formula; symmetry; case; lab value; theory; remark; result
NpSi3; P4/mmm; +2.4% biaxial strain in the (001) plane; -; DFT-r2SCAN; -; atomic volume 17.1 Å3/atom
Ca2Pd4AgSb3; P-4m2; -; -; DFT-r2SCAN; -; enthalpy of formation -0.71 eV per atom
Al6AsN5; P31m, No. 157; -; -; SevenNet-l3i5 (machine-learned potential); -; "modulus of rigidity (Hill average) 79.22 GPa; Young's modulus (Voigt–Reuss–Hill average) 204.5 GPa; elastic tensor component C11 272.8 GPa; elastic tensor component C12 122.4 GPa; elastic tensor component C13 93.13 GPa; elastic tensor component C33 301.1 GPa"
SrSb2O4; R-3m, No. 166; -; -; rev-vdW-DF2; doubtful: the cell is unstable against strain in DFT; "elastic tensor component C11 102.7 GPa; elastic tensor component C12 94.29 GPa; elastic tensor component C13 16.71 GPa; elastic tensor component C33 41.44 GPa; elastic tensor component C44 -6.64 GPa"
ordered Mg0.2Cd0.2Zn0.6Se; Imm2, No. 44; -; -; PET-MAD-S 1.6 (machine-learned potential); without LO-TO splitting; highest phonon wavenumber at q = 0 (without LO–TO splitting) 330 cm⁻¹
Y4AuZn; P4/mmm; -; -; AM05; -; DOS near E_F (about ±0.2 eV) 1.402 states/eV per atom
BiPd6Ta; P4/mmm, No. 123; -; -; DFT-PBEsol; -; lowest ω_opt(Γ) (< 0 if imaginary) 57.46 cm⁻¹
TiMo5Ir2; P-4m2; -; -; DFT-PBEsol; -; atomic volume 15.1 Å3/atom
BaGeTeO6; P-6c2, No. 188; -; -; HSE06+BSE; -; "binding energy of the lowest Q = 0 exciton 1.198 eV; RI at 589 nm (incl. excitons) 1.880"
TiInTlKCl6; R3, No. 146; +1% biaxial strain in the (11-20) plane; -; DFT-PBEsol; -; magnetic moment per atom 0.10 μ_B/atom
corundum-type divanadium trioxide; -; at 3 GPa; -; PBEsol+DMFT; -; "largest persistent d-electron local moment in the paramagnet 1.586 μ_B; largest instantaneous d-shell magnetic moment 2.048 μ_B; mass enhancement factor 4.685"
SrO6Br2; C2/c, No. 15; on the lattice of BaO6Br2; -; AM05; doubtful; average electron effective mass 1.34 m0
AgPdTi2; Fm-3m, No. 225; -; -; DFT-r2SCAN; -; "DOS near E_F (about ±0.2 eV) 1.009 states/eV per atom; mean Fermi velocity ⟨v_F⟩ 2.948 10⁵ m/s; DOS spin polarization near E_F 34.32 %; max. atomic spin moment m_s 0.845 μ_B"
Ca4Zr3O10; I4/mmm; at 4 GPa; -; DFT-PBEsol; -; harmonic mean of the directional hole effective masses 1.347 m0
Ir7Nb5; Pmm2, No. 25; +2.4% biaxial strain in the (001) plane; -; DFT-r2SCAN; -; "lattice parameter along the a axis 2.894 Å; length of lattice vector b 14.04 Å; lattice constant c 4.737 Å; ρ_calc 15.62 g/cm^3; mean nearest-neighbour distance 2.732 Å; minimum distance from Ir to its nearest neighbors 2.697 Å"
IrLaCa2; Cmcm, No. 63; -; -; rVV10+U; -; DOS near E_F (about ±0.2 eV) 0.594 states/eV per atom
InGa7Se5S3; P3m1; at 4.5 GPa; -; rev-vdW-DF2; -; computed bandgap 0.78 eV
PdPtSi2; P21/m, No. 11; -2% biaxial strain in the (100) plane; -; optB88-vdW; -; atomic volume 15.2 Å3/atom
ordered Hf0.5Ti0.5Ag5; I4/mmm, No. 139; -1% uniaxial strain along [001]; -; DFT-r2SCAN; -; "lattice parameter along the a axis 4.158 Å; lattice constant c 24.33 Å; ρ_calc 10.30 g/cm^3; mean nearest-neighbour distance 2.893 Å; minimum distance from Ag to its nearest neighbors 2.878 Å; distance from Ag to its farthest first-shell neighbor 2.940 Å"
CoNi2In3; P4/mmm; -; -; SevenNet-0 (machine-learned potential); -; "elastic tensor component C44 32.22 GPa; Voigt-Reuss-Hill Poisson ratio ν_VRH 0.452; longitudinal sound speed in the polycrystalline material 4.016 km/s; aggregate shear-wave velocity V_S 1.189 km/s; θ_D^el 161.9 K"
SnHgCu2SSe3; Aem2, No. 39; -; -; DFT-HSE06; doubtful: it includes the strain energy of another functional's geometry; enthalpy of formation -0.35 eV per atom
aluminium diboride (AlB2); P6/mmm, No. 191; -; highest zone-centre phonon 980 cm⁻¹ (hexagonal AlB2-type, Raman scattering); DFT-r2SCAN; without LO-TO splitting; highest phonon wavenumber at q = 0 (without LO–TO splitting) 998 cm⁻¹
xenon(IV) fluoride (XeF4); I4/m, No. 87; at 8 GPa; -; rVV10; -; lowest ω_opt(Γ) (< 0 if imaginary) 183.0 cm⁻¹
Cu2MgGeS2Te2; C2; -; -; DFT-r2SCAN; -; mean distance between the magnesium site and the 4 closest atoms 2.636 Å